Simulation summary

formula  space group  case  functional  remark  result  experiment
tetragonal Zr3GeO8  I-42m, tetragonal  uniaxially strained by -0.5% along [100]  DFT (PBE)  -  cell length c 10.57 angstrom; crystallographic density D_x 5.886 g/cm3; mean nearest-neighbour (NN) spacing 1.960 angstrom; shortest Zr–X distance (X in the first shell) 2.049 angstrom; longest Zr–X distance (X = first-shell neighbor) 2.227 angstrom  unstrained Zr3GeO8 (I-42m): a = 5.005, c = 10.55 Å (neutron diffraction)
Co6ZrSiGe5  P6mm  at 5 GPa  DFT (PBE)  -  density of states N(E) averaged over approximately E_F ± 0.4 eV 0.703 states/eV per atom  -
orthorhombic AuLa  Cmcm, orthorhombic  (001)-plane biaxial strain: +1%, cell clamped out of plane  DFT (r2SCAN)  -  lowest Γ-point phonon frequency excluding acoustic modes (imaginary reported as negative) 58.34 1/cm  -
LaLuO3  P3m1  -  DFT (r2SCAN)  -  electron band mass 1.13 m0  -
rutile (TiO2)  -  -  DFT (PBEsol)  doubtful  lowest Γ-point phonon frequency excluding acoustic modes (imaginary reported as negative) 83.65 1/cm  -
monoclinic TiLi2O3  -  -  DFT (PBE)  doubtful  directional harmonic mean hole mass ⟨1/m_h*⟩⁻¹ 1.596 m0  -
CaB6  Pm-3m  on the lattice of LaB6  MS2  -  calculated band gap E_g 0.00 eV  unstrained CaB6 (cubic hexaboride, Pm-3m): band gap 1.15 eV (single crystal, ARPES combined with RIXS and x-ray absorption)
orthorhombic Al2Ba3Si2  Immm, orthorhombic  (100)-plane biaxial strain: -3%  DFT (r2SCAN)  -  length of lattice vector a 4.358 angstrom; lattice constant b 4.986 angstrom; cell length c 19.36 angstrom; crystallographic density D_x 4.122 g/cm3; mean nearest-neighbour (NN) spacing 2.939 angstrom; shortest Ba–X distance (X in the first shell) 3.425 angstrom  Al2Ba3Si2 (Immm): a = 4.204, b = 5.081, c = 19.57 Å (diffraction, on the paper's own axes)
monoclinic AlGaYN3  Cm, monoclinic  ε = +3% along [100], all other strain components zero  DFT (PBE)  -  mean nearest-neighbour (NN) spacing 2.000 angstrom; shortest Ga–X distance (X in the first shell) 1.972 angstrom; longest Ga–X distance (X = first-shell neighbor) 2.025 angstrom  -
monoclinic Ti2SiGe3  Cm, monoclinic  -  SCAN  doubtful: it includes the strain energy of another functional's geometry  formation energy -0.15 eV/atom  -
orthorhombic Cr2OSI2  Pmm2, orthorhombic  at a pressure of 3 GPa  DFT (LDA)  -  net magnetic moment μ 1.00 μ_B/atom  -
Ge3Si3N8  C2  +2% biaxial strain in the (010) plane, other dimensions held  DFT (PBE)  doubtful  directional harmonic mean hole mass ⟨1/m_h*⟩⁻¹ 1.408 m0; ΔE vs. the undeformed cell 12.19 meV/atom  -
monoclinic Pb3PtSe2Te2  Pm, monoclinic  -  SevenNet-0 (machine-learned potential)  -  volume 30.8 Å³ per atom  -
orthorhombic Cu2NiPt  Pmm2, orthorhombic  -  DFT (r2SCAN)  -  calculated band gap E_g 0.00 eV  -
trigonal GaInP2  P3m1, trigonal  -  hybrid DFT (HSE06)  -  calculated direct band gap 1.531 eV  Ga0.5In0.5P (alloy, F-43m): band gap 1.85 eV (direct)
trigonal NbTiS3Te  P3m1, trigonal  -  DFT (LDA)  doubtful: it includes the strain energy of another functional's geometry  formation energy -1.12 eV/atom  -
fcc Pd  -  -  DFT (PBE)  -  volume 15.3 Å³ per atom  volume 14.75 Å³/atom (diffraction)
polar orthorhombic HfO2  Pca21, orthorhombic  ε = +1.6% along [010], all other strain components zero  DFT (PBEsol)  -  directional harmonic mean hole mass ⟨1/m_h*⟩⁻¹ 1.808 m0; ΔE vs. the undeformed cell 3.308 meV/atom; uniaxial stress (+ tensile, − compressive) 6.550 GPa  -
TiTaW2  P4/mmm  -  SevenNet-0 (machine-learned potential)  -  lowest Γ-point phonon frequency excluding acoustic modes (imaginary reported as negative) 49.05 1/cm  -
monoclinic InNa5Se2S2  P21, monoclinic  uniaxially strained by +1% along [001]  PBE0@PBE  -  calculated band gap E_g 3.36 eV  -
cubic Au3Y3Sb4  I-43d, cubic  (001)-plane biaxial strain: -2.4%  DFT (r2SCAN)  -  calculated direct band gap 0.833 eV  -
tetragonal ErSbO4  I-4m2, tetragonal  -  PET-OMat-S (machine-learned potential)  -  lowest Γ-point phonon frequency excluding acoustic modes (imaginary reported as negative) 130.1 1/cm  -
Fe2Ni  C2/m  -1% biaxial strain in the (001) plane  DFT (PBEsol)  -  length of lattice vector a 12.80 angstrom; lattice constant b 2.423 angstrom; cell length c 4.367 angstrom; crystallographic density D_x 8.771 g/cm3; mean nearest-neighbour (NN) spacing 2.423 angstrom; shortest Fe–X distance (X in the first shell) 2.423 angstrom  -
Cd2Bi  P6/mmm  on the lattice of In2Bi  DFT (PBEsol)  -  calculated band gap E_g 0.00 eV  -
monoclinic Sn2TiZrSe8  P2/m, monoclinic  using the ZrTiSn2S8 cell parameters  DFT (LDA)  -  calculated band gap E_g 0.00 eV  -
monoclinic AlGaInP3  Cc, monoclinic  -  HSE06@PBE  -  calculated band gap E_g 2.34 eV  -
AuBr  -  two-dimensional (2D) nanosheet, +6% in-plane uniaxial strain perpendicular to the shortest lattice vector, other dimensions fixed  HSEsol  -  E_vac − E_CBM 2.95 eV  -
monoclinic PdCoGe2  P21, monoclinic  -  DFT (r2SCAN)  -  density of states N(E) averaged over approximately E_F ± 0.2 eV 0.468 states/eV per atom  -
monoclinic PtCo3SiGe  Pm, monoclinic  using the Co3NiSiGe cell parameters  revPBE  -  net magnetic moment μ 0.27 μ_B/atom  -
LiAg3O2  Ibam  -  DFT (PBE)  -  directional harmonic mean hole mass ⟨1/m_h*⟩⁻¹ 0.514 m0  -
trigonal Cd2MgPAs  P3m1, trigonal  ε = +3.6% along [11-20], all other strain components zero  DFT (PBEsol)  -  lowest Γ-point phonon frequency excluding acoustic modes (imaginary reported as negative) 63.19 1/cm  -
NiCl2  -  two-dimensional (2D) nanosheet  PBE+U  -  ionization energy 7.71 eV  -